Compound	Space group	System	Functional	Remark	Result	lab value
tetragonal CaTi2Ga4	I4/mmm, no. 139	-	r2SCAN meta-GGA	-	average DOS within approximately ±0.4 eV of the Fermi level 0.709 states/eV per atom	-
RuCoNi	C2/m	-	HISS	-	calculated band gap 0.00 eV	-
CuFeSb	-	(100) surface slab, about 8 Å thick, with Au for the outermost Cu	DFT (PBEsol)	-	magnetic moment per atom 0.77 μ_B/atom	-
Rh3In	I4/mmm	(100) surface, 3.9 Å film	HISS	-	vacuum work function 4.70 eV	-
monoclinic RhNi5Cu6	P2/m, no. 10	(001) slab, 12.3 Å film	r2SCAN meta-GGA	-	magnetic moment per atom 0.28 μ_B/atom	-
karelianite (vanadium trioxide)	-	-	AM05	-	average DOS within approximately ±0.4 eV of the Fermi level 0.828 states/eV per atom; degree of spin polarisation around EF 48.80 %; maximum atom-resolved spin moment 1.226 μ_B	ordered moment 1.2 μB (for V)
wolframite-type NiMoO4	P2/c	C substituting for O (next to 2 Mo and 1 Ni), 1 in 32	HSE06 hybrid DFT	not the ground state	calculated largest energy gap near the Fermi level 1.792 eV; calculated energy separation between the highest filled and lowest empty states 1.792 eV; net magnetic moment of the simulation cell (spin only) 16 μ_B; maximum atom-resolved spin moment 1.746 μ_B	undoped NiMoO4 (P2/c): band gap 1.7 eV (polycrystal, 295 K, optical reflectance edge)
tetragonal Sc2Ir5P2	P4/mmm, no. 123	neutral iridium self-interstitial (Ir_i), 36-atom cell	DFT (PBEsol)	-	average DOS within approximately ±0.4 eV of the Fermi level 0.376 states/eV per atom	-
tetragonal La2Ni4InGa3	P-4m2, no. 115	neutral gallium on the lanthanum site (GaLa), 30-atom cell, from the pure elements	HSE06 hybrid DFT	doubtful: it includes the strain energy of another functional's geometry	formation energy 2.90 eV	-
TiRu6Si5	C2/m	neutral Si vacancy (site 1 of 3), 36-atom cell, from the pure elements	HSE06 hybrid DFT	doubtful: it includes the strain energy of another functional's geometry	formation energy 1.90 eV	-
orthorhombic NbBr2I2	Immm, no. 71	chlorine substituting for bromine (ClBr), 1 in 12	evGW0@r2SCAN	-	calculated largest energy gap near the Fermi level 1.907 eV; calculated energy separation between the highest filled and lowest empty states 1.907 eV	-
In3GaSe2S2	Cm	neutral In vacancy (next to 1 Ga, 1 S and 2 Se), 24-atom cell	r2SCAN+D3(BJ)-ATM	-	net magnetic moment of the simulation cell (spin only) 1 μ_B; maximum atom-resolved spin moment 0.169 μ_B	-